Crystal; Symmetry; Case; Method; Remark; Volume [Å³ per atom]; experimental value
MgBe5S2Te4; P3m1; -; DFT (PBEsol); -; 20.9; -
InRhSn; Ima2; -; hybrid DFT (HSE06); -; 19.6; -
Sc3Ru2Au; P4/mmm; -; SCAN+rVV10; -; 16.9; -
Al2As3Ga2N; Pmm2; -; DFT (r2SCAN); -; 19.2; -
Cd3Nd; Fm-3m; -; HSE12; not the ground state; 25.5; -
B2NP; P3m1; +1.5% equibiaxial strain in (11-20); DFT (r2SCAN); -; 9.0; -
BCV2; Amm2; -; WC; -; 8.5; -
NiSnF6; R-3; at 2.5 GPa; DFT (r2SCAN); -; 12.0; NiSnF6 (R-3) at ambient pressure: volume 13.18 Å³/atom (diffraction)
GaO2SY; P4mm; -; DFT-LDA; -; 15.0; -
BaTe4Tl2; Cccm; -; DFT (r2SCAN); -; 39.7; -
C2NbTa; R3m; -; optB86b-vdW; -; 11.4; -
Cr3V; Fm-3m; -; PET-OMAD-S (machine-learned potential); -; 11.5; -